Computed values

According to GGA-PBE, Si incorporated on the Ga sublattice in a sheet of ordered In$_{0.5}$Ga$_{0.5}$Se (1 out of 9) (remark: doubtful) has a work function of 3.67 eV.

At the GGA-PBE level, monoclinic NiAs$_2$(001) (C2/c) (thickness t = 13.1 Å) shows a work function of 4.75 eV.

According to GGA-PBEsol, the (001) surface of Ti3CN2 (I4/mmm) (6.4 Å film) has a work function of 2.98 eV.

According to GGA-PBEsol, orthorhombic MoCo$_2$B$_4$(001) (Immm) (thickness t = 6.2 Å) has a work function of 5.16 eV.

According to r2SCAN+D3(BJ), the (110) surface of AgCd (Pm-3m) (7.0 Å film) has a work function of 4.34 eV.

According to GGA-PBEsol, orthorhombic Ni$_2$Cu$_3$(001) (Immm) (thickness t = 12.7 Å) (remark: doubtful) has a work function of 4.08 eV.

At the r2SCAN+rVV10 level, the (110) surface of BeNi (Pm-3m) (3.7 Å film) shows a work function of 5.07 eV.

At the rev-vdW-DF2 level, a 2D form of monoclinic Hf$_2$S$_2$SeTe (Pm) (2 ML) (remark: doubtful) shows a work function of 5.16 eV.

According to GGA-PBEsol, beta-Sn$_3$N$_4$(10$\bar{1}$0) (thickness t = 7.6 Å) has a work function of 5.92 eV.

At the LDA level, a neutral vacancy on the H sublattice (site 1 of 2) in a sheet of MgH$_4$ZnO$_4$ (20-site supercell) (remark: doubtful) shows a work function of 4.99 eV.

Experimentally, PdCoO2 (R-3m) has a work function of 7.8 eV (single crystal, (0001) face, scanning tunnelling microscopy). According to GGA-PBEsol, delafossite PdCoO$_2$(10$\bar{1}$0) (thickness t = 6.6 Å) has a work function of 5.11 eV.

At the GGA-PBE level, the (110) surface of Hf2RuNi (P4/mmm) (9.1 Å film) shows a work function of 4.14 eV.